DFT results

Compound  Symmetry  Theory  E_f [eV per atom]  experiment
BiIn2Se  No. 166  rev-vdW-DF2  -0.17  -
YCu  P63/mmc  PBEsol  -0.07  YCu (Pm-3m): formation enthalpy = -39 kJ/mol